Cu2ZnGeTeS3 [Cm, monoclinic] by r²SCAN → volume 20 Å³ per atom
Ti8Al4CN3 [P-3m1, trigonal] by r²SCAN → volume 13 Å³ per atom
Sr2Pt7AlAs3 [I-4m2] by PBEsol → volume 18 Å³ per atom
CuMg28AuAl2O32 [Cmmm, orthorhombic] by r2SCANh → volume 9 Å³ per atom
SnIrSe [P21/c] by r2SCANh → volume 20 Å³ per atom
Rb2Pt2Ge [Cccm, orthorhombic], no spin by optB86b-vdW → volume 25 Å³ per atom
Ca7Cu16MnS16 [P-3m1, trigonal] by r²SCAN → volume 17 Å³ per atom
CuGeAsTe [Pmn21, orthorhombic] by r2SCAN+rVV10 → volume 24 Å³ per atom
CaB4 [P4/mbm, tetragonal] by r2SCAN+rVV10 → volume 10 Å³ per atom
Ge7PF32 [I-43m] by optB86b-vdW → volume 16 Å³ per atom
Ti8Mo2Ir [C2/m, monoclinic] by r²SCAN → volume 16 Å³ per atom
Ca3Ni4Sn4 [I-43m] by r²SCAN → volume 21 Å³ per atom
NbPdB [Pnma] by r²SCAN → volume 13 Å³ per atom
KZn4As2P [P4/mmm, tetragonal] by r²SCAN → volume 21 Å³ per atom
beta-Ag2MoO4 by r²SCAN → volume 14 Å³ per atom [experiment: volume = 14.45 Å³/atom (298 K, diffraction)]
Tm3Au3Bi4 [I-43d, cubic] by r²SCAN → volume 25 Å³ per atom